Computed values

- Zr2Ti2CN3 (R-3m, #166), +1.5% isotropic strain within the (0001) plane: r2SCAN meta-GGA lattice parameter along the a axis 3.193 Å, c-axis length 30.50 Å, theoretical density 6.146 g/cm³, average distance from each atom to its closest neighbor 2.227 Å, minimum first-shell coordination distance d_min of C 2.184 Å, distance from C to its farthest first-shell neighbor 2.184 Å
- 2H-barium cobaltate, +1% isotropic strain within the (0001) plane: PET-OMat-S (machine-learned potential) volume 14 A^3/atom; vs experimental value: unstrained BaCoO3 (P-6m2): volume = 13.11 Å³/atom (diffraction)
- RuAlN (P4/nmm, #129): DFT (PBE) density of states N(E) averaged over approximately EF ± 0.2 eV 0.366 states/eV per atom
- ordered PtGe0.125Si0.875 (Cm, #8): DFT (PBE) minimum first-shell coordination distance d_min of Ge 2.529 Å, distance from Ge to its farthest first-shell neighbor 2.937 Å
- TaNi2 (I4/mmm): r2SCAN meta-GGA density of states N(E) averaged over approximately EF ± 0.2 eV 0.406 states/eV per atom, mean Fermi velocity ⟨vF⟩ 4.394 10⁵ m/s
- Ge2TiZrO6 (P4/mmm): SevenNet-l3i5 (machine-learned potential) volume 13 A^3/atom
- ordered Ge1.5Si1.5N4 (Pm, #6): PET-OMat-S (machine-learned potential) volume 12 A^3/atom
- Ta2Cr3NbC6 (Pmmm, #47): LAK density of states N(E) averaged over approximately EF ± 0.4 eV 0.230 states/eV per atom, spin polarisation of the electronic states near the Fermi level 28.70 %, highest spin moment of any atom 2.589 μ_B
- BaFe2PAs (I4mm, #107), +1.5% isotropic strain within the (110) plane: DFT (PBEsol) volume 18 A^3/atom
- gallium(II) telluride, freestanding sheet: DFT (PBEsol) mh* (harmonic average over directions) 2.224 m_e
- ordered CuIn0.5Ga0.5O2 (P-3m1, #164), -2.4% isotropic strain within the (0001) plane: PBE+D4 volume 12 A^3/atom
- cubic lead zirconium oxide (Pm-3m, #221): HSE06 hybrid DFT theoretical smallest valence-to-conduction band gap at the same k-point 3.488 eV
- NbSnO4 (P2/c, #13): DFT (PBEsol) formation energy from the elements -2.2 eV atom⁻¹
- ordered Ge0.25Si0.75O2 (C2, #5), -2.25% isotropic strain within the (001) plane: DFT (PBEsol) theoretical bandgap 4.8 eV
- Ca2TiNbO6 (P4/mmm, #123): MACE-MPA-0 (machine-learned potential) volume 13 A^3/atom
- wurtzite gallium(III) phosphide, [0001], [11-20] shear strain component = +5.4%: revPBE theoretical bandgap 1.2 eV; vs experimental value: GaP (P63mc): band gap = 2.19 eV (nanostructure, film, 10 K, photoluminescence excitation)